DFT results

## NiSBr (space group Pmmn)
DFT-PBE results
remark: doubtful: it includes the strain energy of another functional's geometry
energy of formation: -0.43 eV/atom

## Fe6CoPd (space group Amm2), +1.5% shear, axes [100] and [010]
MACE-MPA-0 (machine-learned potential) results
energy relative to the unstrained cell: 1.057 meV/atom
shear stress: 1.827 GPa

## Ti2IrNiSi2 (space group P21/m), ε_[001] = -1.5%, uniaxial
DFT-PBE results
lattice constant a: 6.251 Å
lattice constant b: 3.783 Å
lattice constant c: 7.055 Å
density: 8.018 g/cm³
mean distance to the nearest neighbour: 2.426 Å
shortest distance from Si to its first shell of neighbours: 2.300 Å

## PdCo3GeSi (space group Pmma)
MACE-MPA-0 (machine-learned potential) results
bulk modulus: 189 GPa

## In5N2Sb3 (space group I-4m2)
DFT (LDA) results
density of states within about 0.2 eV of the Fermi level: 0.328 states/eV per atom

## Sn2GeSiO8 (space group Cmmm)
DFT (r2SCAN) results
calculated band gap: 2.17 eV

## K2TeBrF6 (space group Fm-3m)
SCAN results
density of states within about 0.2 eV of the Fermi level: 0.381 states/eV per atom

## ordered K0.5Li0.5Te (space group P63/mmc), at 0.5 gigapascals
PET-OMAD-S (machine-learned potential) results
volume: 32.9 Å³/atom

## Fe3NiB4 (space group Pmn21), biaxial ε∥ = +0.75%, (100) plane
DFT-PBEsol results
density of states within about 0.4 eV of the Fermi level: 0.645 states/eV per atom
spin polarisation near the Fermi level: -49.30 %
largest spin moment on one atom: 1.173 μB
energy relative to the unstrained cell: 1.122 meV/atom
mean in-plane stress, positive in tension: 3.288 GPa

## 2H-CuGaO2 (space group P63/mmc), biaxial ε∥ = +3%, (0001) plane
DFT-PBEsol results
remark: doubtful
hole mass (harmonic mean over directions): 3.402 m_e

## SnGe5 (space group C2/m), biaxial ε∥ = +0.5%, (001) plane
PET-MAD-S 1.6 (machine-learned potential) results
volume: 25.1 Å³/atom

## L12 NiAu3
DFT-PBEsol results
bulk modulus: 184 GPa

## WTi3O8 (space group C222), +3% biaxial strain in the (010) plane
DFT-PBEsol results
remark: doubtful
energy relative to the unstrained cell: 17.75 meV/atom

## CoNiCu2 (space group R-3m)
DFT-PBEsol results
energy of formation: 0.08 eV/atom

## ZnGeN2 (space group R3m), at 10 gigapascals
PET-OMat-S (machine-learned potential) results
remark: without LO-TO splitting
top optical phonon: 778 cm-1
lab value: ZnGeN2 (Pna21) at ambient pressure: highest zone-centre phonon = 785.9 cm⁻¹ (single crystal, polarized micro-Raman)

## NbTi3Si8 (space group Pmm2)
DFT-PBEsol results
density of states within about 0.4 eV of the Fermi level: 0.331 states/eV per atom